DFT results

According to PET-OMat-S (machine-learned potential), MnPdCoPt5 intermetallic [Pmm2] has an arithmetic mean of the Voigt and Reuss shear moduli of 72.49 GPa, an E_Hill of 191.2 GPa, a Poisson's ratio (Hill) of 0.319, a speed of sound (longitudinal, polycrystalline) of 4.035 km/s, a speed of sound (shear waves, polycrystal) of 2.080 km/s and a Debye temperature derived from elastic moduli of 282.3 K. At the PET-OMAD-S (machine-learned potential) level, Pb5S2Se2Te [I4mm] (I4mm ordering, 40% unlike pairs) shows an energy relative to the I4mm ordering with 60% unlike pairs of 4.917 meV per atom. According to GFN1-xTB (tight binding), PbSi4C5 [P3m1] has a V/N of 12 Å³ per atom. According to PBE+D3(BJ), Sn4S7Se [Cm] has a shortest center-to-vertex distance in the Se coordination polyhedron of 2.694 Å and a distance from Se to its farthest first-shell neighbor of 2.698 Å. At the r2SCAN+SOC level, Ti2SeS [Imm2] (under biaxial strain of +0.75% in the (100) plane) shows a mean magnitude of the group velocity on the Fermi surface of 2.313 10⁵ m/s. At the PBE+D3(BJ) level, the vanadium tungsten molybdenum sulfide V2WMoS8 [Pmm2] (under biaxial strain of +0.8% in the (010) plane) shows a distance from V to its farthest first-shell neighbor of 2.369 Å. At the WC level, CdGa2GeN4 [I-4] (under biaxial strain of -0.75% in the (001) plane) shows a me* of 0.13 m_e. At the Vashishta (force field) level, 15R-silicon carbide (-0.5% strain applied along the [0001] axis) shows a V/N of 10 Å³ per atom. In experiments on unstrained SiC (P3m1), the volume is 10.34 Å³/atom (diffraction).